DFT results

HSE06 run on trigonal GaAl2PAs2 in #156, 1 GPa finished: calculated band-gap energy = 1.93 eV
PBEsol on HSE06 bands + spin-orbit coupling run on trigonal GeSi2 in #164, (0001) in-plane biaxial strain of +0.5% (remark: doubtful) finished: isotropic average of the electron mobility at room temperature = 1236 cm²/(V s), μn (∥ strain plane, avg., 300 K) = 1287 cm²/(V s), out-of-plane component of the electron mobility μn under in-plane strain (300 K) = 1133 cm²/(V s), orientation-averaged mobility of holes at room temperature = 1467 cm²/(V s), average hole mobility in the strained plane at room temperature = 914.1 cm²/(V s), mobility of holes along the normal to the strained plane at room temperature = 2572 cm²/(V s)
MACE-MPA-0 (machine-learned potential) run on LaYZnAl in Imm2 finished: atomic volume = 25.2 Å³/atom
PBEsol+D3(BJ) run on hexagonal RbCdP in #194 finished: calculated band-gap energy = 0.42 eV
r2SCAN run on hexagonal ZnS, +2.4% axial strain along [11-20] at fixed cross-section finished: energy difference ΔE with respect to the unstrained lattice = 4.151 meV per atom, uniaxial normal stress (compression negative) = 2.969 GPa
PBEsol run on tetragonal K2CdGeSe4 in #82 finished: hole conductivity effective mass (directional harmonic mean) = 0.612 m_0
HSE06 run on CaTe in P63/mmc finished: calculated band-gap energy = 2.46 eV [experimental value: CaTe (Fm-3m): optical gap = 4.1 eV]
r2SCAN run on rhombohedral ordered Ge2.5Sn0.5N4 in #166 (remark: doubtful) finished: lattice thermal conductivity in the c direction at room temperature = 33.62 W/m·K
PBEsol run on Zr3HfAl8 in P3m1 finished: calculated band-gap energy = 0.00 eV
MACE-MPA-0 (machine-learned potential) run on TiPtCuAl in F-43m finished: ΔHf = -0.71 eV atom⁻¹
HSE06 run on triclinic CaAgGaSe2S in #1 finished: calculated direct gap Eg,dir = 2.407 eV
HSE06 run on monoclinic Ra2SrCaBr8 in #12, +1% axial strain in the [010] direction finished: atomic volume = 36.7 Å³/atom
HSE06 run on ZnInAsSe in R3m finished: ΔHf = -0.57 eV atom⁻¹
MACE-MPA-0 (machine-learned potential) run on hexagonal ZrTiGe in #189 finished: elastic modulus C44 = 103.8 GPa, Poisson's ratio (Hill) = 0.264, longitudinal sound velocity vl (polycrystalline) = 6.140 km s⁻¹, polycrystalline shear wave velocity = 3.477 km s⁻¹, elastic-constant Debye temperature TD = 439.3 K
HSE06 run on orthorhombic ordered Sc0.625Ga0.375N in #71, using the Sc5Al3N8 cell parameters finished: calculated direct gap Eg,dir = 1.733 eV
TM run on rhombohedral SrIrZn2 in #160 finished: density of states within about 0.2 eV of the Fermi energy = 0.498 states/eV per atom, avg. Fermi velocity vF = 4.259 10⁵ m/s